DFT results

With r²SCAN+rVV10, we obtain for tetrakis(dimethylamido)hafnium adsorbed on a full inhibitor layer of iodoethane (bound by EtI → C2H4* + I* + ½ H2; 2.5 per nm²) on clean (0001) surface of ruthenium (1.57 nm² cell) a shortest hafnium–carbon distance, from the molecule to an inhibitor of 3.83 Å, a z(Hf, precursor) − z(top heavy atom, undisturbed layer) of 3.7 Å and a total Bader charge of the adsorbed molecule of 0.00 e.

Calculations on gaseous AlCl2(hfac) (name: dichloro(hexafluoroacetylacetonato)aluminium) with ωB97M-V without VV10//ωB97X-D3(BJ) (remark: not checked against measurements) yield a static electronic polarizability (α<sub>xx</sub> + α<sub>yy</sub> + α<sub>zz</sub>)/3 of 17.9 Å3.

Calculations on a N<sub>i</sub> center in c-In<sub>2</sub>O<sub>3</sub> (charge +1, spin 1, about C1 symmetry) with HSE yield a spin population summed over all In atoms of 0.06 electrons, a spin population summed over all N atoms of 1.13 electrons and a spin population summed over all O atoms of 0.81 electrons.

With RPBE//rev-vdW-DF2, we obtain for IrCl adsorbed on the Ir(111) surface precovered with 9.7 × 10^14 O atoms/cm² (1.03 nm² cell) (remark: the same calculation in rev-vdW-DF2 missed its lab check on clean surfaces; the layer rearranges into a higher form than its reference, and a lower one may exist; the search may have missed a lower arrangement of the layer) a reaction energy of formation from solid iridium, gaseous HCl and gaseous H<sub>2</sub> of 0.34 eV and an adsorption energy relative to that on the clean surface (positive = destabilized) of 0.23 eV.

Calculations on a C atom (in C3H9OSi; bonded to 3 H and O) of reacted SiMe3(OMe) (split into C3H9OSi (on Al and O) and CH3 (on Al)) on Al<sub>2</sub>O<sub>3</sub>(0001) (α phase, clean surface) (coverage 0.73 per nm²) with r²SCAN ΔSCF on r²SCAN+rVV10 geometries (remark: its lab check passed, but had no case like this; other products may be lower) yield an E<sub>B</sub>(C 1s) (adsorbate-free surface E<sub>vac</sub> = 0, calibrated to one experimental line) of 292.24 eV.

With transition-state theory on r²SCAN+rVV10, we obtain for the reaction Si-CH3 + H2 → Si-H + CH4 of one molecule with one Si-CH3 bond in OSG (SiCOH) with one methyl group per three Si atoms (modeled as Si<sub>30</sub>C<sub>10</sub>O<sub>55</sub>H<sub>30</sub>) (at one 1.84 Å bond picked for a low transition state, with the attacked Si bonded to 3 O and 1 C, and the leaving C to 3 H and 1 Si at angles of 109°, 110° and 115° to the bond) (remark: not checked against measurements; the glass is a bond-switching model; other bonds change too; may be several orders of magnitude too high; no tunnelling or back reaction) a common logarithm of the rate constant in s⁻¹ at T = 25 °C, given a molecule neighboring the bond of -40.2 and a log10(r/s⁻¹) for the per-bond rate r at 25 °C and an equilibrium gas pressure of 1 bar of -43.0.

With GGA-PBEsol, we obtain for TiO<sub>2</sub> (rutile) ((100) film clamped to the lattice of MoO2, space group C2, the ideal rutile cell's axes, single domain at 0 K and fixed strain) (remark: the same calculation in r2SCAN+rVV10 missed its lab check; undoped rutile TiO2 comes out much too soft) a mean zero-frequency dielectric permittivity ε(0) of 107, an out-of-plane ε(0) of 69.3, a static dielectric tensor component ε<sub>aa</sub> of 69.3, a zero-frequency dielectric constant for E ∥ b of 95.7 and a total (ionic + electronic) dielectric constant in the c direction of 155.

With r²SCAN+rVV10, we obtain for the reaction N-H* + Ru(EtCp)2 → N-Ru(EtCp)* + EtCpH (Ru(EtCp)2 = bis(ethylcyclopentadienyl)ruthenium) on AlN(0001), with NH2 on three in four of the top Al atoms and NH3 on the rest (1.00 nm² cell) (remark: the polar slab has an unscreened field) a final-state (FS) bond length of the new Ru–N bond of 2.21 Å.

As measured, LuTl3 (Pm-3m) has a = 4.638 Å. Calculations on LuTl<sub>3</sub> [Pm-3m] with RPBE yield an a-axis length of 4.839 Å.

Calculations on an O atom (bonded to 1 Ga and 2 Zn at 1.77 to 1.94 Å) in low-density amorphous InGaZnO<sub>4</sub> (5.53 g/cm³) (defect-free, quenched sample 2) with HSE06 on r²SCAN geometries (remark: such values missed their lab check; a learned potential made the glass; the sign means little, as η is near 1) yield an oxygen-17 quadrupolar coupling C_Q of -3.92 MHz.

Calculations on the Sn-O bond-breaking step in wet etching of a tin-oxo resist by aqueous H<sub>3</sub>PO<sub>4</sub> (cluster model Sn(CH<sub>3</sub>)(OH)<sub>2</sub>-OSn(OH)<sub>2</sub>CH<sub>3</sub>) (3 further explicit waters, etchant at 1 mol/L, an alternative to the lowest path found, a path on which the metal first binds the new group) with r²SCAN-D4/SMD//B3LYP-D4 (remark: this method missed its lab check; rough, as a constrained structure stands in for a saddle; the metal has fewer neighbors than in many solids, so may react far more easily than its film; the metal may hold too few waters; ωB97M-V's barriers on metals are below measured ones; forms with a further bridge, which can be much lower, were left out) yield a largest free energy barrier at 25 °C measured from the reactants or any preceding minimum of 28.8 kJ mol⁻¹.

Calculations on a WS<sub>2</sub>/MoS<sub>2</sub>/WS<sub>2</sub> trilayer with AbA CaC AcA stacking (bottom to top) (sites lettered from the bottom, anions in capitals, strained to a common lattice) with LDA (remark: not checked against measurements) yield an interlayer spacing between layers 1 and 2 from the bottom (nearest atomic planes) of 2.920 Å and an interlayer spacing between layers 2 and 3 from the bottom (nearest atomic planes) of 2.936 Å.